First-principles data

When Nb2MnO6 (Pbcn) is measured, the volume is 11.73 Å³/atom (diffraction).
Q: What does r²SCAN+U give for Nb2MnO6 in #12?
A: The volume is 13 Å³/atom.

Q: What does r²SCAN give for AgSrP2O7 in #14?
A: The magnetic moment per atom is 0.0 Bohr magnetons per atom.

Task: estimate the r²SCAN result for PdMg11La in #12.
Answer: ε_2^inter(0.5 eV) 119, ε_2^inter(0.75 eV) 70, ε_2^inter(1 eV) 43, ε_2^inter(1.25 eV) 36, ε_2^inter(1.5 eV) 31 and ε_2^inter(2 eV) 16

Q: What does r²SCAN+rVV10 give for SnAg2Rb3Cl9 in #164?
A: The ε_1 at 633 nm is 3.5 and the ε_2 at 633 nm is 1.1.

Task: estimate the r²SCAN result for ordered PdGe0.5Si0.5 in #31.
Answer: reflectance at 450 nm 53 %, reflectance at 550 nm 52 %, reflectance at 633 nm 52 % and reflectance at 650 nm 52 %

Q: What does r²SCAN + spin-orbit coupling give for MgAs2Se4 in #166?
A: The spin splitting ΔE_VB is 0.00 meV, the valence-band spin-splitting coefficient α is 0.00 eV Å, the conduction-band spin splitting is 0.00 meV and the spin-splitting parameter α of the conduction band is 0.00 eV Å.

Task: estimate the r²SCAN shifted to the HSE06 gap result for Nb2MgO4 in #57.
Answer: refractive index in the long-wavelength limit 2.75, optical permittivity ε_opt 7.56, 589 nm refractive index 3.09, zero-frequency electronic birefringence Δn(0) 0.911, Δn(589 nm) 1.308 and photon energy at which the direct absorption coefficient reaches 1 μm⁻¹ 2.41 eV

Q: What does r²SCAN give for CuPtRh2 in #119?
A: The Cu-site V_zz is 0.89 ×10²¹ V/m², the η of the EFG at Cu is 0.00, the abs(C_Q) for Cu is 4.74 MHz and the Cu NQR frequency ν_NQR (highest line) is 2.37 MHz.

Task: estimate the r²SCAN result for AlGa2Zr6 in #189.
Answer: Ga-site V_zz 6.44 ×10²¹ V/m², η of the EFG at Ga 0.04, abs(C_Q) for Ga 26.6 MHz, Ga NQR frequency ν_NQR (highest line) 13.3 MHz, Al-site V_zz 0.06 ×10²¹ V/m² and η of the EFG at Al 0.54

Q: What does r²SCAN give for ScHf5 in Cm?
A: The (ρλ)_max (worst transport axis) is 20.6 ×10⁻¹⁶ Ω m².

Task: estimate the r²SCAN result for Nb2N in #58.
Answer: elastic stiffness C11 414 GPa, elastic stiffness C12 175 GPa, elastic stiffness C13 205 GPa, elastic stiffness C22 458 GPa, elastic stiffness C23 164 GPa and elastic stiffness C33 415 GPa

Q: What does r²SCAN give for Cu3Ag in C2/m?
A: The shortest Cu–Cu distance is 2.53 Å and the nearest-neighbour Cu–Ag distance is 2.62 Å.